DFT-r2SCAN run on hexagonal SrAuBi [P6_3mc, no. 186] finished: volume = 31 Å³ per atom; vs experimental value: SrAuBi (P63/mmc): volume = 28.80 Å³/atom (diffraction)
HSEsol run on rhombohedral RbYSe2 [R-3m, no. 166] finished: volume = 30 Å³ per atom